DFT results

Formula	Space group	lab value	Theory	Result
In3CuSb2Se2	P-4m2	-	r²SCAN+rVV10	magnetic moment per atom 0.00 Bohr magnetons per atom
CuCa2Li4N3	Cmmm	-	HSE06 hybrid DFT	calculated band gap 1.41 eV
ScNa3F6	Fm-3m	-	r2SCAN meta-GGA	magnetic moment per atom 0.00 Bohr magnetons per atom
FeRbBr3	Amm2	-	DFT (PBE)	magnetic moment per atom 0.00 Bohr magnetons per atom
Li2Si2O5	Ccc2	volume 11.23 Å³/atom (293 K, diffraction)	r2SCAN meta-GGA	cell volume per atom 11.3 Å³/atom
CsPbBr3	P4/mbm	CsPbBr3 (orthorhombic, Pnma): density 4.86 g/cm³	r²SCAN+rVV10	mass density 4.87 g/cm3; decomposition energy ΔEd (compound minus competing phases) 19 meV per atom; atomization energy per atom 3.14 eV per atom
AlPO4	I-4	AlPO4 (P3121): density 2.57 g/cm³ (printed as specific gravity)	r2SCAN meta-GGA	mass density 1.69 g/cm3; decomposition energy ΔEd (compound minus competing phases) 22 meV per atom; atomization energy per atom 5.90 eV per atom
MnNa4OF4	P4/nmm	-	r2SCAN meta-GGA	calculated band gap 2.18 eV